Computed values

With HSE06+D3, we obtain for Ag2ZnSnS4 in I-4 a volume per atom of 22.2 Å3/atom.

Calculations on Sn₂Zn₂Sb₃P in C2, monoclinic with DFT-HSE06 yield a volume per atom of 29.2 Å3/atom.

Calculations on GaBP₂ in I-42d, tetragonal with DFT-r2SCAN yield a volume per atom of 15.5 Å3/atom.

With r2SCAN+rVV10, we obtain for SnMgAg₂Te₄ in I-42m, tetragonal a volume per atom of 33.1 Å3/atom.

Calculations on VRbO₃ in Pbcm, orthorhombic with r2SCAN+rVV10 yield a volume per atom of 16.6 Å3/atom. Measurements on it find a volume of 17.18 Å³/atom (diffraction).

Calculations on SrSeO₄ in I4₁/a, tetragonal with DFT-r2SCAN yield a volume per atom of 13.9 Å3/atom. In experiments on SrSeO4 (P21/c), the volume is 14.52 Å³/atom (diffraction).

With DFT-r2SCAN, we obtain for ZnCd₂Te₂Se in Cmc2₁, orthorhombic a volume per atom of 30.6 Å3/atom.

With r2SCAN+rVV10, we obtain for K2S3 in Cmc21 a volume per atom of 26.4 Å3/atom. Experimentally, K2S3 (Cmc21) has a volume of 27.08 Å³/atom (diffraction).

Calculations on Ti₃CSe in Cmcm, orthorhombic with DFT-PBEsol yield a volume per atom of 13.4 Å3/atom.

Calculations on La2Ni4GeSb3 in P-4m2 with DFT-r2SCAN yield a volume per atom of 19.4 Å3/atom.

Calculations on BiDyTe₃ in R3m, rhombohedral with HSE06+D3 yield a volume per atom of 31.9 Å3/atom.

With DFT-r2SCAN, we obtain for Co₂P₅O₁₆ in P2/c, monoclinic a volume per atom of 12.5 Å3/atom.

With r2SCAN+rVV10, we obtain for Zr2O in P312 a volume per atom of 15.9 Å3/atom.

Calculations on SrMnSbF in P4/nmm with DFT-r2SCAN yield a volume per atom of 22.1 Å3/atom.

With DFT-HSE06, we obtain for Cu₃AsSe₃S in Cm, monoclinic a volume per atom of 20.8 Å3/atom.

With r2SCAN+U, we obtain for Mo₄Gd₂O₁₅ in P2₁/c, monoclinic a volume per atom of 16.3 Å3/atom. In experiments on Mo4Gd2O15 (P-1), the volume is 15.09 Å³/atom (296 K, diffraction).

With DFT-r2SCAN, we obtain for CdAsP in Pna2₁, orthorhombic a volume per atom of 25.3 Å3/atom.

Calculations on Hf₆BeN₄ in R-3m, rhombohedral with DFT-r2SCAN yield a volume per atom of 13.5 Å3/atom.

With DFT-r2SCAN, we obtain for Sr7Mn6O19 in C2/m a volume per atom of 12.2 Å3/atom.

With DFT-r2SCAN, we obtain for Ca₆Rb₂Si₄O₁₅ in P2/c, monoclinic a volume per atom of 13.3 Å3/atom.

With r2SCANh, we obtain for Sn₁₅TiMg₁₆O₄₈ in R3, rhombohedral a volume per atom of 11.1 Å3/atom.

Calculations on Fe5Si2B in I4/mcm with DFT-PBEsol yield a volume per atom of 10.0 Å3/atom.

Calculations on HfSiO₄ in F-43m, cubic with DFT-r2SCAN yield a volume per atom of 22.9 Å3/atom. In experiments on HfSiO4 (I41/amd), the volume is 10.73 Å³/atom (diffraction).

With DFT-r2SCAN, we obtain for SnPb₄TeS₄ in R3m, rhombohedral a volume per atom of 27.7 Å3/atom.

Calculations on post-perovskite PtCaO₃ with r2SCAN+rVV10 yield a volume per atom of 11.3 Å3/atom. As measured, PtCaO3 (Cmcm) has a volume of 11.40 Å³/atom (diffraction).

With DFT-r2SCAN, we obtain for CdAg₂GeSeS₃ in Cm, monoclinic a volume per atom of 23.8 Å3/atom.

With DFT-r2SCAN, we obtain for Mo₂N in P6₃/mmc, hexagonal a volume per atom of 12.0 Å3/atom. Experiment gives Mo2N (I41/amd) a volume of 11.76 Å³/atom (diffraction).

Calculations on NaGaP in C2/m with DFT-r2SCAN yield a volume per atom of 21.3 Å3/atom.

With DFT-r2SCAN, we obtain for ZrPt3 in P63/mmc a volume per atom of 16.3 Å3/atom. As measured, ZrPt3 (Pm-3m) has a volume of 15.88 Å³/atom (diffraction).

Calculations on CaLiSb in F-43m, cubic with DFT-r2SCAN yield a volume per atom of 24.8 Å3/atom.

With r2SCAN+U, we obtain for FeBa₃SbO₇ in Cmcm, orthorhombic a volume per atom of 14.8 Å3/atom.

With r2SCAN+rVV10, we obtain for magnesiochromite (Cr₂MgO₄) a volume per atom of 10.3 Å3/atom. When Cr2MgO4 (Fd-3m) is measured, the volume is 10.33 Å³/atom (diffraction).